[GGA-PBEsol] alpha-SnTe: Hill-averaged shear modulus GH = 29.99 GPa, modulus of elasticity (Hill average) = 73.60 GPa, E − E_rocksalt = 0.020 meV per atom, νH = 0.227, longitudinal wave speed cL in a polycrystal = 3.596 km s⁻¹, transverse sound velocity vt of the polycrystalline aggregate = 2.137 km s⁻¹; vs expt.: SnTe (Fm-3m): shear modulus = 19.7 GPa (ultrasonic pulse echo), Young's modulus = 51.2 GPa (ultrasonic pulse echo), Poisson's ratio = 0.267 (isotropic average of measured elastic constants), longitudinal speed of sound = 3250 m/s (ultrasonic pulse echo), transverse speed of sound = 1750 m/s (ultrasonic pulse echo)
[PET-MAD-S 1.6 (machine-learned potential)] rhombohedral Cd4 Se5 Zn1 (R3m): Hill-averaged shear modulus GH = 16.62 GPa, modulus of elasticity (Hill average) = 44.87 GPa, elastic stiffness constant C11 = 74.71 GPa, elastic stiffness constant C12 = 36.77 GPa, elastic stiffness constant C13 = 35.43 GPa, elastic stiffness constant C33 = 85.23 GPa
[PET-OMAD-S (machine-learned potential)] tetragonal Au1 Cu1 Ga1 In1 Te4 (I4̄): Hill-averaged shear modulus GH = 17.89 GPa, modulus of elasticity (Hill average) = 48.01 GPa, elastic stiffness constant C11 = 65.36 GPa, elastic stiffness constant C12 = 43.83 GPa, elastic stiffness constant C13 = 43.21 GPa, elastic stiffness constant C33 = 63.59 GPa
[PET-MAD-S 1.6 (machine-learned potential)] trigonal Cd1 Pb2 Se2 Te1 (P3̄m1): Hill-averaged shear modulus GH = 18.92 GPa, modulus of elasticity (Hill average) = 50.32 GPa, elastic stiffness constant C11 = 68.20 GPa, elastic stiffness constant C12 = 39.48 GPa, elastic stiffness constant C13 = 38.39 GPa, elastic stiffness constant C33 = 74.32 GPa
[PET-OMAD-S (machine-learned potential)] tetragonal Al4 In1 N5 (I4̄): Hill-averaged shear modulus GH = 94.65 GPa, modulus of elasticity (Hill average) = 242.0 GPa, elastic stiffness constant C11 = 282.5 GPa, elastic stiffness constant C12 = 114.9 GPa, elastic stiffness constant C13 = 147.0 GPa, elastic stiffness constant C33 = 255.7 GPa
[GGA-PBEsol] HfSnGe2O8 (I-4): Hill-averaged shear modulus GH = 75.28 GPa, modulus of elasticity (Hill average) = 201.7 GPa, elastic stiffness constant C11 = 390.1 GPa, elastic stiffness constant C12 = 177.4 GPa, elastic stiffness constant C13 = 129.8 GPa
[SevenNet-0 (machine-learned potential)] HgZn4Te5 (I-4m2): Hill-averaged shear modulus GH = 13.91 GPa, modulus of elasticity (Hill average) = 37.50 GPa, elastic stiffness constant C11 = 63.20 GPa, elastic stiffness constant C12 = 24.59 GPa, elastic stiffness constant C13 = 35.43 GPa, elastic stiffness constant C33 = 53.31 GPa
[PET-OMAD-S (machine-learned potential)] tetragonal Cd4 Hg1 Te5 (I4̄): Hill-averaged shear modulus GH = 12.77 GPa, modulus of elasticity (Hill average) = 34.64 GPa, elastic stiffness constant C11 = 54.02 GPa, elastic stiffness constant C12 = 31.58 GPa, elastic stiffness constant C13 = 35.49 GPa, elastic stiffness constant C33 = 50.01 GPa
[MACE-MPA-0 (machine-learned potential)] triclinic Ag1 Cu1 In2 S1 Se1 Te2 (P1): Hill-averaged shear modulus GH = 14.55 GPa, modulus of elasticity (Hill average) = 39.23 GPa, highest phonon frequency at q = 0 for the cell used in the calculation = 262.3 1/cm, E_mix (ref. AgCuIn₂Se₂Te₂ and AgCuIn₂S₂Te₂, both C2) = -0.255 meV per atom, νH = 0.348, longitudinal wave speed cL in a polycrystal = 3.377 km s⁻¹
[GGA-PBEsol] monoclinic La1 Nb1 Se4 (C2/c): Hill-averaged shear modulus GH = 21.52 GPa, modulus of elasticity (Hill average) = 57.77 GPa, νH = 0.342, longitudinal wave speed cL in a polycrystal = 3.898 km s⁻¹, transverse sound velocity vt of the polycrystalline aggregate = 1.911 km s⁻¹, Debye temperature ΘD from the average sound velocity = 216.5 K
[SevenNet-0 (machine-learned potential)] tetragonal B1 Ir2 Ni1 Sc1 (P4/mmm): Hill-averaged shear modulus GH = 37.95 GPa, modulus of elasticity (Hill average) = 106.5 GPa, elastic stiffness constant C11 = 338.4 GPa, elastic stiffness constant C12 = 70.44 GPa, elastic stiffness constant C13 = 125.5 GPa, elastic stiffness constant C33 = 339.6 GPa
[PET-MAD-S 1.6 (machine-learned potential)] orthorhombic Ba4 Se1 Te3 (Pmmm): Hill-averaged shear modulus GH = 19.83 GPa, modulus of elasticity (Hill average) = 49.32 GPa, νH = 0.244, longitudinal wave speed cL in a polycrystal = 3.414 km s⁻¹, transverse sound velocity vt of the polycrystalline aggregate = 1.987 km s⁻¹, Debye temperature ΘD from the average sound velocity = 189.1 K
[PET-MAD-S 1.6 (machine-learned potential)] orthorhombic Cu1 Ga1 S1 Te1 (I2₁2₁2₁): Hill-averaged shear modulus GH = 29.83 GPa, modulus of elasticity (Hill average) = 77.45 GPa, νH = 0.298, longitudinal wave speed cL in a polycrystal = 4.403 km s⁻¹, transverse sound velocity vt of the polycrystalline aggregate = 2.361 km s⁻¹, Debye temperature ΘD from the average sound velocity = 277.1 K
[MACE-MPA-0 (machine-learned potential)] monoclinic In2 N4 Sc1 Y1 (C2/m): Hill-averaged shear modulus GH = 76.99 GPa, modulus of elasticity (Hill average) = 195.2 GPa, νH = 0.268, longitudinal wave speed cL in a polycrystal = 6.038 km s⁻¹, transverse sound velocity vt of the polycrystalline aggregate = 3.401 km s⁻¹, Debye temperature ΘD from the average sound velocity = 478.1 K
[GGA-PBEsol] In2AlBAs4 (Amm2): Hill-averaged shear modulus GH = 34.78 GPa, modulus of elasticity (Hill average) = 89.41 GPa, νH = 0.285, empirical-model Hv = 5.252 GPa, longitudinal wave speed cL in a polycrystal = 4.726 km s⁻¹, transverse sound velocity vt of the polycrystalline aggregate = 2.591 km s⁻¹
[PET-OMat-S (machine-learned potential)] tetragonal Al7 As5 Sb2 (I4̄m2): Hill-averaged shear modulus GH = 35.67 GPa, modulus of elasticity (Hill average) = 89.64 GPa, elastic stiffness constant C11 = 115.8 GPa, elastic stiffness constant C12 = 23.47 GPa, elastic stiffness constant C13 = 44.87 GPa, elastic stiffness constant C33 = 93.69 GPa
[GGA-PBEsol] rhombohedral Cd4 P2 Rb1 Sb1 (R3̄m): Hill-averaged shear modulus GH = 19.25 GPa, modulus of elasticity (Hill average) = 49.62 GPa, elastic stiffness constant C11 = 79.61 GPa, elastic stiffness constant C12 = 33.18 GPa, elastic stiffness constant C13 = 21.34 GPa, elastic stiffness constant C33 = 52.73 GPa
[GGA-PBEsol] monoclinic Al1 As3 Ga3 Sb1 (Pm): Hill-averaged shear modulus GH = 37.69 GPa, modulus of elasticity (Hill average) = 94.70 GPa, νH = 0.256, empirical-model Hv = 5.691 GPa, longitudinal wave speed cL in a polycrystal = 4.786 km s⁻¹
[MACE-MPA-0 (machine-learned potential)] Cd4SnTe5 (I4/mmm): Hill-averaged shear modulus GH = 19.10 GPa, modulus of elasticity (Hill average) = 49.71 GPa, elastic stiffness constant C11 = 65.61 GPa, elastic stiffness constant C12 = 32.41 GPa, elastic stiffness constant C13 = 26.92 GPa, elastic stiffness constant C33 = 71.78 GPa
[PET-OMat-S (machine-learned potential)] orthorhombic Ge4 S1 Se2 Te1 (Cmmm): Hill-averaged shear modulus GH = 33.34 GPa, modulus of elasticity (Hill average) = 82.91 GPa, νH = 0.243, longitudinal wave speed cL in a polycrystal = 4.243 km s⁻¹, transverse sound velocity vt of the polycrystalline aggregate = 2.472 km s⁻¹, Debye temperature ΘD from the average sound velocity = 286.5 K
[GGA-PBEsol] herzenbergite (SnS), external pressure of 3 GPa: Hill-averaged shear modulus GH = 32.11 GPa, modulus of elasticity (Hill average) = 81.17 GPa, νH = 0.264, longitudinal wave speed cL in a polycrystal = 4.197 km s⁻¹, transverse sound velocity vt of the polycrystalline aggregate = 2.377 km s⁻¹; vs expt.: SnS (Pnma) at ambient pressure: shear modulus = 23.11 GPa (polycrystal, 97% dense, ultrasonic speeds), Young's modulus = 39.6 GPa (ultrasonic pulse echo), Poisson's ratio = 0.251 (polycrystal, 97% dense, ultrasonic longitudinal and transverse speeds), longitudinal speed of sound = 3715 m/s (ultrasonic pulse echo), transverse speed of sound = 1701 m/s (ultrasonic pulse echo)
[MACE-MPA-0 (machine-learned potential)] Hf2AlO (P63/mmc): Hill-averaged shear modulus GH = 59.93 GPa, modulus of elasticity (Hill average) = 158.4 GPa, elastic stiffness constant C11 = 196.4 GPa, elastic stiffness constant C12 = 106.8 GPa, elastic stiffness constant C13 = 129.2 GPa, elastic stiffness constant C33 = 218.0 GPa
[PET-OMAD-S (machine-learned potential)] tetragonal In1 Pd2 Pt1 (P4/mmm): Hill-averaged shear modulus GH = 52.73 GPa, modulus of elasticity (Hill average) = 143.1 GPa, elastic stiffness constant C11 = 208.0 GPa, elastic stiffness constant C12 = 150.4 GPa, elastic stiffness constant C13 = 142.8 GPa, elastic stiffness constant C33 = 209.2 GPa
[SevenNet-0 (machine-learned potential)] Zn2ZrO4 (Imma): Hill-averaged shear modulus GH = 45.90 GPa, modulus of elasticity (Hill average) = 123.9 GPa, νH = 0.350, longitudinal wave speed cL in a polycrystal = 6.016 km s⁻¹, transverse sound velocity vt of the polycrystalline aggregate = 2.889 km s⁻¹, Debye temperature ΘD from the average sound velocity = 418.5 K
[r²SCAN] orthorhombic Sn2 Sr1 (Pnma): Hill-averaged shear modulus GH = 15.51 GPa, modulus of elasticity (Hill average) = 39.02 GPa, highest phonon frequency at q = 0 for the cell used in the calculation = 193.3 1/cm, νH = 0.258, longitudinal wave speed cL in a polycrystal = 2.972 km s⁻¹, transverse sound velocity vt of the polycrystalline aggregate = 1.698 km s⁻¹
[SevenNet-0 (machine-learned potential)] cubic Hf3 N1 V1 (Pm3̄m): Hill-averaged shear modulus GH = 60.67 GPa, modulus of elasticity (Hill average) = 162.0 GPa, elastic stiffness constant C11 = 291.4 GPa, elastic stiffness constant C12 = 99.74 GPa, elastic stiffness constant C44 = 44.30 GPa, νH = 0.335
[PET-OMAD-S (machine-learned potential)] orthorhombic C4 Si3 Zr1 (Amm2): Hill-averaged shear modulus GH = 83.17 GPa, modulus of elasticity (Hill average) = 216.3 GPa, νH = 0.300, longitudinal wave speed cL in a polycrystal = 8.608 km s⁻¹, transverse sound velocity vt of the polycrystalline aggregate = 4.600 km s⁻¹, Debye temperature ΘD from the average sound velocity = 671.9 K
[GGA-PBEsol] rhombohedral Ca1 O6 Sb2 Sn1 (R3): Hill-averaged shear modulus GH = 25.95 GPa, modulus of elasticity (Hill average) = 63.12 GPa, elastic stiffness constant C11 = 114.3 GPa, elastic stiffness constant C12 = 58.34 GPa, elastic stiffness constant C13 = 4.13 GPa
[GGA-PBEsol] trigonal Al3 N1 P1 Sb1 (P3m1): Hill-averaged shear modulus GH = 26.11 GPa, modulus of elasticity (Hill average) = 70.03 GPa, elastic stiffness constant C11 = 96.57 GPa, elastic stiffness constant C12 = 45.50 GPa, elastic stiffness constant C13 = 57.68 GPa, elastic stiffness constant C33 = 181.2 GPa
[EAM (force field)] orthorhombic Pt1 Ta5 (Cmmm): Hill-averaged shear modulus GH = 61.05 GPa, modulus of elasticity (Hill average) = 165.2 GPa, νH = 0.353, longitudinal wave speed cL in a polycrystal = 3.974 km s⁻¹, transverse sound velocity vt of the polycrystalline aggregate = 1.894 km s⁻¹, Debye temperature ΘD from the average sound velocity = 242.5 K
[PET-OMat-S (machine-learned potential)] Cu2ScAlS4 (I-42m): Hill-averaged shear modulus GH = 21.57 GPa, modulus of elasticity (Hill average) = 59.16 GPa, elastic stiffness constant C11 = 100.1 GPa, elastic stiffness constant C12 = 76.98 GPa, elastic stiffness constant C13 = 63.35 GPa, elastic stiffness constant C33 = 87.28 GPa
[optPBE-vdW] rhombohedral Sb4 Se3 (R3̄m): Hill-averaged shear modulus GH = 19.16 GPa, modulus of elasticity (Hill average) = 47.99 GPa, elastic stiffness constant C11 = 79.19 GPa, elastic stiffness constant C12 = 23.50 GPa, elastic stiffness constant C13 = 22.15 GPa, elastic stiffness constant C33 = 30.48 GPa